Calculated properties

PtGeTe (space group Pca21), (010) surface, 12.6 Å film by DFT-LDA (remark: doubtful: it includes the strain energy of another functional's geometry) -> γ_surf 0.83 J/m^2
Y2InN (0 0 1) (space group Cmcm), t_film = 7.2 Å by TM -> density of states within about 0.2 eV of the Fermi energy 0.632 states/eV per atom
rutile tin dioxide (1 0 1) (space group P42/mnm), t_film = 13.3 Å by v2-sregTM -> ionization potential 7.27 eV [expt.: SnO2 (rutile, P42/mnm): ionisation energy = 8.5 eV]
Y2Cu3Zn4Al (space group P-4m2), Pb substituting for Al, 1 in 4 by SOGGA11 (remark: doubtful: it includes the strain energy of another functional's geometry) -> substitution energy 0.44 eV